## ZnAlON(0 1 0) (Pmc2$_{1}$, no. 26)
r2SCAN results
VBM depth below vacuum: 5.72 eV

## K$_{2}$ZnV$_{2}$O$_{7}$(0 0 1) (P-42$_{1}$m, no. 113)
r2SCAN+rVV10 results
VBM depth below vacuum: 4.55 eV

## ThHf2O6 (C2/m), (10-1) surface
r2SCAN results
VBM depth below vacuum: 6.77 eV

## MoO$_{3}$-II(0 0 1)
r2SCAN+rVV10 results
VBM depth below vacuum: 8.88 eV
measured: MoO3 (Pnma): ionisation energy = 9.5 eV

## Cu$_{3}$AuO$_{2}$(1 1 1) (I4$_{1}$32, no. 214)
r2SCAN+U results
VBM depth below vacuum: 5.29 eV

## YBi(11-22) (P-6m2, no. 187)
r2SCAN results
VBM depth below vacuum: 4.28 eV

## Bi2Cu3PdO7 (P2/m), (320) surface
r2SCAN results
VBM depth below vacuum: 4.84 eV

## orthorhombic Gd$_{2}$TiO$_{5}$(2 1 0)
r2SCAN results
VBM depth below vacuum: 6.41 eV

## SrCaMn$_{2}$Bi$_{2}$H$_{2}$(11-20) (P3m1, no. 156)
r2SCAN results
VBM depth below vacuum: 4.13 eV

## CsIn$_{3}$Sb$_{2}$Te$_{2}$(0 0 1) (I-4m2, no. 119)
r2SCAN+rVV10 results
VBM depth below vacuum: 2.24 eV

## Hg$_{2}$CdS$_{3}$(1 0 -1) (C2, no. 5)
r2SCAN results
VBM depth below vacuum: 6.17 eV

## HfNb$_{3}$O$_{6}$(10-11) (R-3, no. 148)
r2SCAN results
VBM depth below vacuum: 4.40 eV

## Si$_{3}$C$_{2}$N$_{6}$(11-23) (R-3c, no. 167)
r2SCAN results
VBM depth below vacuum: 6.50 eV

## Cs2LuGaO4 (I-4), (100) surface
r2SCAN results
VBM depth below vacuum: 3.35 eV

## gamma-WO$_{3}$(1 0 0)
r2SCAN+U results
VBM depth below vacuum: 8.11 eV

## ordered ZnI$_{2.5}$Cl$_{0.5}$(1 1 -2) (C2/c, no. 15)
r2SCAN results
VBM depth below vacuum: 6.40 eV

## AlWO4 (C2/m), (20-1) surface
r2SCAN+U+rVV10 results
VBM depth below vacuum: 6.10 eV

## fluorite CaF$_{2}$(1 1 1)
r2SCAN results
VBM depth below vacuum: 8.51 eV
measured: CaF2 (Fm-3m): ionisation energy = 11.96 eV (printed as work function, counted from valence band top)

## CuInP$_{2}$Se$_{6}$(0001) (P-31c, no. 163)
r2SCAN+rVV10 results
VBM depth below vacuum: 5.22 eV

## Hg$_{2}$SbAs$_{2}$P(1 0 1) (P2$_{1}$, no. 4)
r2SCAN results
VBM depth below vacuum: 4.57 eV

## TlBaLaSc2Se2S4 (Cmmm), (100) surface
r2SCAN results
VBM depth below vacuum: 4.91 eV

## Ag$_{2}$NbSbO$_{6}$(01-18) (R-3, no. 148)
r2SCAN results
VBM depth below vacuum: 6.40 eV

## 2H-MoS$_{2}$(0001) (P6$_{3}$/mmc, no. 194)
r2SCAN+D4 results
VBM depth below vacuum: 5.70 eV
measured: MoS2 (2H monolayer, P63/mmc): ionisation energy = 6.02 eV (monolayer, UPS)

## pyrite-type ZnSe$_{2}$(1 0 0)
r2SCAN+rVV10 results
VBM depth below vacuum: 5.18 eV

## thiospinel CoRh2S4 (Fd-3m), (100) surface
r2SCAN+rVV10 results
VBM depth below vacuum: 5.39 eV

## α-SnSe(1 0 0) (Pnma, no. 62)
r2SCAN results
VBM depth below vacuum: 4.79 eV
measured: ionisation energy = 4.92 eV (orthorhombic (GeS-type, Pnma), (100) face, XPS secondary cut-off)

## InAl$_{2}$Sb$_{3}$(1 1 6) (P-4m2, no. 115)
r2SCAN+rVV10 results
VBM depth below vacuum: 4.98 eV

## LaTiO$_{2}$N(1 3 0) (I2$_{1}$2$_{1}$2$_{1}$, no. 24)
r2SCAN results
VBM depth below vacuum: 4.72 eV

## Li$_{3}$CuO$_{2}$F$_{2}$(1 0 1) (C2/m, no. 12)
r2SCAN+rVV10 results
VBM depth below vacuum: 5.91 eV

## Ga$_{2}$GeTe(0 1 0) (Pmc2$_{1}$, no. 26)
r2SCAN+rVV10 results
VBM depth below vacuum: 4.70 eV

## NaZnSb(1 0 0) (Pnma, no. 62)
r2SCAN results
VBM depth below vacuum: 2.57 eV

## LaNdAl2O6 (R32), (10-14) surface
r2SCAN results
remark: 4f levels left out
VBM depth below vacuum: 6.49 eV